First-principles data

With r²SCANh, we obtain for the strontium lead tin oxide Sr$_{2}$PbSnO$_{6}$ (P2$_{1}$/c) a volume per atom of 13.8 Å3/atom.
Calculations on ReSSe (P$\bar{3}$m1) with optB88-vdW yield a volume per atom of 19.3 Å3/atom.
Calculations on Cu$_{2}$PS$_{4}$ (I$\bar{4}$2m) (+1.2% biaxial strain in the (001) plane) with HSE06 hybrid DFT yield a volume per atom of 20.2 Å3/atom.
With HSE06 hybrid DFT, we obtain for Ba2RhPd (R3m) (+2.25% uniaxial strain along [1-100]) a volume per atom of 38.4 Å3/atom.
With SCAN, we obtain for SnSiGe$_{2}$ (Pmm2) (at 4.5 GPa) a volume per atom of 23.4 Å3/atom.
Calculations on the cadmium gold fluoride CdAu$_{2}$F$_{8}$ (C2/m) with BEEF-vdW yield a volume per atom of 16.9 Å3/atom. As measured, CdAu2F8 (P4/mcc) has a volume of 15.55 Å³/atom (diffraction).
With r²SCAN+SOC, we obtain for intermetallic TaRh$_{2}$ (P6$_{3}$/mmc) a volume per atom of 15.1 Å3/atom.
With BEEF-vdW, we obtain for Ga2PSb (R3m) (+1.2% uniaxial strain along [0001]) a volume per atom of 25.9 Å3/atom.